| Crystal | Space group | Case | Theory | Remark | Result | lab value |
|---|---|---|---|---|---|---|
| BaSrTi₂O₆ | P4/mmm, no. 123 | +0.5% strain applied along the [001] axis | PBE0 | - | calculated direct gap Eg,dir 4.216 eV | BaSrTi2O6 (alloy, Pm-3m): smallest direct gap 3.96 eV (film, optical transmittance) |
| Sc2O2Te | I4/mmm | +1% uniaxial strain along [001] | DFT (PBE) | - | length of lattice vector a 3.722 Å; cell length c 11.95 Å; theoretical density 5.004 g cm⁻³; average nearest-neighbor distance 2.346 Å; d_min(Sc–first shell) 2.105 Å; distance from scandium to the furthest atom in its first coordination sphere 2.105 Å | - |
| Si₂SeCTe₅ | P3m1, no. 156 | pressurized to 2 GPa | DFT (LDA) | doubtful | density of electronic states g(E) within roughly 0.2 eV on either side of the Fermi level 0.164 states/eV per atom | - |
| Sc₂InN₃ | P3̄m1, no. 164 | -1% strain applied along the [0001] axis | DFT (LDA) | - | volume 11.2 A^3/atom | - |
| rock-salt PbTe | Fm3̄m, no. 225 | biaxially strained by -2% in the (001) plane | GFN1-xTB (tight binding) | - | ΔE vs. the undeformed cell 24.34 meV atom⁻¹; average in-plane stress (tensile positive) -6.634 GPa | - |
| Pb₂SnSe₃ | P3̄m1, no. 164 | pressurized to 4 GPa | PW91 | without LO-TO splitting | highest optical phonon frequency at Γ 164 cm-1 | - |
| zinc-blende SiGe | F-43m | +2.4% biaxial strain in the (110) plane, other dimensions held | DFT (PBE) | - | average nearest-neighbor distance 2.458 Å; d_min(Si–first shell) 2.458 Å; distance from silicon to the furthest atom in its first coordination sphere 2.480 Å | - |
| GaAl3O6 | Cm | -1% uniaxial strain along [100] | PET-MAD-S 1.6+D3(BJ) (machine-learned potential) | - | ΔE vs. the undeformed cell 0.582 meV atom⁻¹; longitudinal stress in uniaxial tension (+) or compression (−) -1.962 GPa | - |
| PtCo₃SiS₂ | R3̄m, no. 166 | pressurized to 15 GPa | DFT (PBEsol) | - | density of electronic states g(E) within roughly 0.2 eV on either side of the Fermi level 0.900 states/eV per atom; spin polarization near the Fermi level 7.41 %; largest single-site spin moment (m_max) 0.461 μB | - |
| MoCrNi₂ | P4/mmm, no. 123 | - | WC | doubtful | density of electronic states g(E) within roughly 0.2 eV on either side of the Fermi level 1.179 states/eV per atom; mean carrier speed at the Fermi energy 2.893 10⁵ m/s | - |
| L12 Pt₃Ga | - | - | DFT (r2SCAN) | - | density of electronic states g(E) within roughly 0.2 eV on either side of the Fermi level 0.636 states/eV per atom; mean carrier speed at the Fermi energy 3.627 10⁵ m/s; GH 87.87 GPa; isotropic Young's modulus in the Voigt–Reuss–Hill (VRH) scheme 235.0 GPa; elastic tensor component C11 333.1 GPa; elastic tensor component C12 194.1 GPa | - |
| V₄CN₃ | Pm3̄m, no. 221 | - | SCAN | - | volume 8.7 A^3/atom | - |